Within WC, W (wolfram) (space group #229) is found to have a near-Fermi-level density of states (DOS, window half-width ≈ 0.2 eV) of 0.470 states/eV per atom and a Fermi-surface average of vF of 8.039 10⁵ m/s. Within PBE, LaCo₂B₂ (space group #139) is found to have a ρλ along the c-axis of 11.26 10⁻¹⁶ Ω m². Within revPBE+D3(BJ), AuCuSn2 (space group P-3m1) is found to have a min. optical phonon freq. at Γ (imag. as negative) of 90.98 cm⁻¹. Within PET-OMat-S (machine-learned potential), Y₃ScRh₄ (space group #229) is found to have a bulk modulus B of 112 GPa. Within PBEsol, FeCoO₂ (space group #156) (+0.75% uniaxial strain along [0001]) is found to have a near-Fermi-level density of states (DOS, window half-width ≈ 0.4 eV) of 0.981 states/eV per atom, a spin polarization near the Fermi level of -79.95 %, a largest local magnetic moment (spin contribution) of 3.493 Bohr magnetons and a total energy per atom referenced to zero strain of 0.124 meV/atom. Within PBEsol, K₄AgAuBi₂ (space group #12) (-1% biaxial strain in the (100) plane) is found to have a volume per atom of 34 Å³ per atom. zinc-blende vanadium(III) nitride was studied in GFN1-xTB (tight binding), where its energy relative to the rock-salt phase equals 399.6 meV/atom. CaHfCd₂Sn₄ (space group #123) was studied in rev-vdW-DF2, where its elastic stiffness constant C44 equals 13.29 GPa. Within LDA, cubic aluminum monophosphide (+1.12% shear strain between [110] and [001]) is found to have a min. optical phonon freq. at Γ (imag. as negative) of 439.0 cm⁻¹. EuH₂ (europium dihydride) (space group #62) (-0.75% biaxial strain in the (001) plane) was studied in PBEsol, where its a-axis length equals 5.888 Å, its b lattice parameter equals 3.600 Å, its lattice constant c equals 6.936 Å, its ρ equals 6.957 g/cm3, its mean nearest-neighbour distance equals 2.344 Å and its minimum first-shell distance around H equals 2.284 Å. Experiment gives EuH2 (Pnma) a = 6.261, b = 3.81, c = 7.224 Å (powder X-ray diffraction, on the paper's own axes). Within WC, CsInPb2F6 (space group R3) is found to have a calculated direct band gap of 3.571 eV. NiSi (nickel monosilicide) (space group #62) (on the lattice of NiGe) was studied in PW91, where its calculated band-gap energy equals 0.0 eV. When unstrained NiSi (Pnma) is measured, the band gap is 0 eV (metallic, no gap).